Computed values

crystal, symmetry, system, lab value, functional, remark, result
niobium phosphide, I4_1md, +1% isotropic strain within the (001) plane, "unstrained NbP (I41md): highest zone-centre phonon 391 cm⁻¹ (single crystal, Raman at room temperature)", PET-OMat-S (machine-learned potential), without LO-TO splitting, highest optical phonon frequency at Γ 361 cm⁻¹
SrTaNb2O6, Amm2, "uniaxial [001] strain of +1.6%, laterally clamped", -, LDA, -, density of electronic states g(E) within roughly 0.2 eV on either side of the Fermi level 0.303 states/eV per atom; uniaxial tensile stress (negative in compression) 5.434 GPa
lithium bismuthate, R-3c, -, -, PBEsol, -, unit cell dimension a 5.404 Å; cell parameter along the c axis 14.22 Å; density ρ 7.308 g/cm3; average nearest-neighbor distance 1.952 Å
Ag2TaNbO6, R-3, -, -, MACE-MPA-0 (machine-learned potential), without LO-TO splitting, highest optical phonon frequency at Γ 868 cm⁻¹
InGa2P3, P3m1, -, -, PET-MAD-S 1.6 (machine-learned potential), -, polycrystalline shear modulus in the Voigt-Reuss-Hill approximation 41.55 GPa; Hill-averaged Young's modulus 104.7 GPa; C11 133.7 GPa; C12 44.62 GPa; C13 36.37 GPa; C33 153.5 GPa
indium tantalate, Cmmm, -1% isotropic strain within the (100) plane, -, PBE, -, calculated band-gap energy 2.4 eV
La2NiIn5Ga5, I-4m2, "+1.6% biaxial strain in the (001) plane, other dimensions held", -, r2SCAN, -, density of electronic states g(E) within roughly 0.4 eV on either side of the Fermi level 0.336 states/eV per atom
Hf2ZrVO8, Pmm2, -, -, PET-OMat-S (machine-learned potential), without LO-TO splitting, highest optical phonon frequency at Γ 676 cm⁻¹
AuAgAl, R3m, +2.4% shear strain between [0001] and [11-20], -, PET-OMat-S (machine-learned potential), -, strain-induced change in total energy 1.191 meV/atom; shearing stress 0.906 GPa
La5AlO9, R3, -, -, MACE-MPA-0 (machine-learned potential), -, minimum optical phonon frequency ω_min at the Γ point (imaginary modes negative) 47.98 cm⁻¹
Na2TaNbO6, R3, "(0001) in-plane biaxial strain of +2%, no out-of-plane cell relaxation", -, r2SCAN, -, effective mass of electrons 0.78 m_e
Cs5Mn3O6, I-42d, -, -, PBE+U, -, E_form -1.6 eV per atom
rock-salt InN, Fm-3m, +1.5% biaxial strain in the (001) plane, unstrained InN (P63mc): volume 15.39 Å³/atom (diffraction), LAK, -, atomic volume 13 Å^3/atom
In2SnSiO7, Cm, -, -, SevenNet-l3i5 (machine-learned potential), -, minimum optical phonon frequency ω_min at the Γ point (imaginary modes negative) 78.78 cm⁻¹
Sr5Sb3O12, P-1, "uniaxial [010] strain of +1.6%, laterally clamped", -, PBE, -, average nearest-neighbor distance 2.158 Å; minimum first-shell coordination distance d_min of Sr 2.392 Å; longest center-to-vertex distance in the Sr coordination polyhedron 3.112 Å
MgZnO2, R-3m, uniaxial strain ε = +1.5% along [11-20], -, PBEsol, -, strain-induced change in total energy 1.503 meV/atom; uniaxial tensile stress (negative in compression) 3.523 GPa
Ge4SSe3, Pm, -2.4% isotropic strain within the (001) plane, -, rev-vdW-DF2, -, longest center-to-vertex distance in the Ge coordination polyhedron 2.614 Å; relative change in the (001) interplanar spacing 0.795 %
Au3Ag4In5, Cm, -2.25% biaxial strain in the (010) plane, -, SevenNet-0 (machine-learned potential), -, atomic volume 21 Å^3/atom
zinc-blende aluminum arsenide, F-43m, -1% isotropic strain within the (001) plane, -, PBE, -, strain-induced change in total energy 1.637 meV/atom; ⟨σ∥⟩ (tension positive) -1.101 GPa
tetragonal Ba122, I4/mmm, -, "volume 20.43 Å³/atom (293 K, diffraction)", PBE, doubtful, atomic volume 20 Å^3/atom
GeSb2Se2Te2, R-3m, -, -, r2SCAN, -, density of electronic states g(E) within roughly 0.2 eV on either side of the Fermi level 0.114 states/eV per atom
BaSrTi2O6, Pmm2, +0.5% biaxial strain in the (100) plane, -, PBEsol, -, strain-induced change in total energy 0.407 meV/atom; ⟨σ∥⟩ (tension positive) 1.303 GPa
AlB2-type HfB2, P6/mmm, +1.6% uniaxial strain along [0001], -, r2SCAN, without LO-TO splitting, highest optical phonon frequency at Γ 833 cm⁻¹
ScNbGa2Sb2, Amm2, +2.4% isotropic strain within the (001) plane, -, PBE, -, density of electronic states g(E) within roughly 0.2 eV on either side of the Fermi level 0.374 states/eV per atom